We ran G0W0 with spin-orbit coupling on TlBS2 [R-3m] and found that its calculated E_g is 2.7 eV.
When the (001) surface of LaSnO [P4/nmm] (slab: large) is calculated with the study of adsorption in HSE06 (starting from r²SCAN+rVV10's structures), the H adsorption energy (HSE06) is -0.81 eV.
We ran DFT-r2SCAN on Ba3W2O9 [R-3c, no. 167] and found that its ρ_calc is 7.35 g cm⁻³, its energy relative to the most stable decomposition products is -2 meV atom⁻¹ and its atomisation energy per atom is 6.30 eV/atom.
When ZrTa3B4 (0 0 1) [Pmm2, no. 25] is calculated with DFT-r2SCAN (remark: on the Ta side of (001), next to Ta), the H2 dissociated-state energy with the fragments next to each other (r2SCAN meta-GGA) is -2.08 eV and the energy of the H2 dissociation transition state with the r2SCAN functional is -0.65 eV.
When the (221) surface of L12 La3In [Pm-3m] is calculated with DFT-r2SCAN, the work function is 3.0 eV.
We ran r²SCAN+U on MgCrTi(PO4)3 [R3c, no. 161] and found that its E_form is -2.7 eV/atom.
We ran DFT-r2SCAN on Er2Ni5B4 [C2/m, no. 12] and found that its shear modulus G is 83 GPa and its Young modulus is 214 GPa.
When Zn5In2Te8 [I-4m2, no. 119] (carriers: electrons) is calculated with HSE06 with spin-orbit coupling where it matters, at 300 K, the m*_DOS,e (HSE06) is 0.21 m₀.
When Ba6Ga5N [R-3c, no. 167] is calculated with DFT-r2SCAN, the ρ_calc is 5.21 g cm⁻³, the energy relative to the most stable decomposition products is -36 meV atom⁻¹, the atomisation energy per atom is 3.17 eV/atom and the Fermi-level density of states is 0.55 per eV per atom. In experiments on Ba6Ga5N (R-3c), the density is 5.21 g/cm³ (trigonal, calculated from X-ray cell).
We ran DFT-r2SCAN on the Be interstitial (Be_i) in Zr5N2 [C2/c, no. 15] and found that its binding energy of a single interstitial Be atom is -1.03 eV, its excess volume of the cell with one added Be atom over the pristine cell is 9.0 Å³ and its change in total magnetization of the cell upon insertion of one Be atom is 0.00 μ_B.
When ScHf7B16 [P6/mmm, no. 191] (ISPIN = 1) is calculated with DFT-r2SCAN, the ρ_calc is 10.26 g cm⁻³, the atomisation energy per atom is 7.23 eV/atom and the Fermi-level density of states is 0.078 per eV per atom.
We ran DFT-r2SCAN on WZn15Sn16As24N8 [P1, no. 1] and found that its volume is 22 Å^3/atom.
When BaC2O2N4·3H2O (1 0 1) [Pnma, no. 62] is calculated with r²SCAN+rVV10 (remark: perhaps lowered by a distortion), the surface energy per unit area is 0.3 J/m2.
When Zn35MoO36 [P3m1] is calculated with DFT-r2SCAN, the E_form is -1.6 eV/atom.
When the (010) surface of Sr2Zn2In [C2/c] is calculated with DFT-r2SCAN, the work function is 3.0 eV.
When a neutral Se-site vacancy (V_Se) in AgAlSiSe4 [I-4, no. 82] (selenium-rich environment) is calculated with DFT-r2SCAN, the formation energy E_f is 2.4 eV.
When the (010) surface of AgHgBr3 [C2/m] is calculated with r²SCAN+D4, the surface energy per unit area is 0.1 J/m2.
We ran DFT-r2SCAN on orthorhombic perovskite bismuth indate [Pna21, no. 33] and found that its static dielectric constant is 47. In the lab, BiInO3 (Pnma) shows a static permittivity of 45 (film, impedance analyser).
We ran DFT-r2SCAN on PrMnSi [P4/nmm] and found that its ρ_calc is 5.78 g cm⁻³, its energy relative to the most stable decomposition products is -47 meV atom⁻¹ and its Fermi-level density of states is 0.27 per eV per atom.
When trihafnium tetranitride [Cmcm, no. 63] is calculated with DFT-r2SCAN, the magnetic moment per atom is 0.0 μB/atom.
When Ti2CN [P4/mmm, no. 123] is calculated with DFT-r2SCAN, the ρ_calc is 5.17 g cm⁻³, the energy relative to the most stable decomposition products is 6 meV atom⁻¹, the atomisation energy per atom is 6.94 eV/atom and the Fermi-level density of states is 0.31 per eV per atom.
When MgAs2 (1 0 0) [I4122, no. 98] is calculated with DFT-r2SCAN, the surface energy per unit area is 0.7 J/m2.
We ran r²SCAN+rVV10 on Zr2(CN2)N2 [P-3m1, no. 164] and found that its bulk modulus B is 174 GPa.
We ran DFT-r2SCAN on Dy3GaO6 [Cmc21] and found that its shear modulus G is 70 GPa and its Young modulus is 183 GPa.
We ran r²SCAN+rVV10 on ZrTi2Ge (1 0 1) [P42/n, no. 86] and found that its work function is 3.8 eV.
When Sm3Cu6Sn5 [Immm, no. 71] is calculated with DFT-r2SCAN (remark: 4f moments left out), the magnetic moment per atom is 0.0 μB/atom.
When Sc2ZrAg [P4/mmm] is calculated with DFT-r2SCAN, the volume is 22 Å^3/atom.
When Sc2TeSe2 [Fddd, no. 70] is calculated with HSE06+D3, the calculated E_g is 0.5 eV.
When tungstia (0 0 1) [P4/nmm, no. 129] is calculated with band alignment in G0W0 (on r²SCAN's bands), the quasiparticle ionisation energy (IE) from G_0W_0 is 8.57 eV and the EA (G0W0, most stable surface) is 6.84 eV. Experiment gives WO3 (P21/c) an electron affinity of 6.4 eV.
We ran DFT-r2SCAN on ErCoSi2 [Cmcm] and found that its volume is 16 Å^3/atom.
We ran RPBE on Gd3Ni6Sn2 (1 1 0) [Im-3m, no. 229] and found that its DFT-RPBE adsorption energy E_ads of O is -2.489 eV.
When rock-salt cadmium monosulfide is calculated with DFT-HSE06, the calculated E_g^dir is 2.77 eV and the calculated energy gap including spin-orbit interaction is 1.23 eV. Measurements on CdS (hexagonal, P63mc) find a band gap of 2.42 eV. Measurements on CdS (wurtzite, P63mc) find a band gap of 2.42 eV (at Γ).